{"compound": "CaLaNi2Si4", "space_group": "Amm2", "method": "r²SCAN", "a-axis lattice constant [angstrom]": 4.010, "unit-cell parameter b [angstrom]": 4.158, "unit-cell edge length c [angstrom]": 16.69, "ρ [g/cc]": 4.880, "average distance from each atom to its closest neighbor [angstrom]": 2.513, "minimum distance from Si to its nearest neighbors [angstrom]": 2.288}
{"compound": "Si2CN4", "space_group": "Aea2", "system": "-1% biaxial strain in the (001) plane", "method": "r²SCAN", "a-axis lattice constant [angstrom]": 5.413, "unit-cell parameter b [angstrom]": 13.79, "unit-cell edge length c [angstrom]": 4.863, "ρ [g/cc]": 2.273, "average distance from each atom to its closest neighbor [angstrom]": 1.485, "minimum distance from Si to its nearest neighbors [angstrom]": 1.680, "observed": "Si2CN4 (Aea2): a = 5.44, b = 13.58, c = 4.81 Å (powder, diffraction, on the paper's own axes)"}